First-principles data

CoCuAu8 [Cmmm] / DFT (r2SCAN) (remark: not the ground state; doubtful) / mean density of states in a window of roughly ±0.2 eV centred on E_F 0.249 states/eV per atom
Ti₃HfAl₂C₂ [P3m1] / vdW-DF-cx / mean density of states in a window of roughly ±0.2 eV centred on E_F 0.339 states/eV per atom
Ni₇Ag [Fm-3m], in the Pd₇Ag lattice / PBEsol+SOC (remark: doubtful) / mean density of states in a window of roughly ±0.2 eV centred on E_F 2.171 states/eV per atom
PtNi [R-3m], +1% biaxial strain parallel to (11-20), zero out-of-plane strain / LDA+SOC / mean density of states in a window of roughly ±0.2 eV centred on E_F 1.668 states/eV per atom / highest spin moment of any atom 0.704 μB / maximum absolute site-resolved orbital moment m_orb 0.068 μB; vs lab value: unstrained Ni0.5Pt0.5 (alloy, Fm-3m): ordered moment = 0.28 μB (for Ni, magnetic diffuse neutron scattering)